When rynersonite (CaTa₂O₆) is calculated with B3LYP (remark: of the electrons alone, at long wavelengths), the refr. index is 2.07 and the optical birefringence is 0.162.
In experiments on CaV2O6 (C2/m), the formation enthalpy is -2329 kJ/mol (298 K, Kubaschewski's thermochemical tables). When CaV2O6 in C2/m is calculated with DFT (r2SCAN), the formation energy from the elements is -2.82 eV per atom.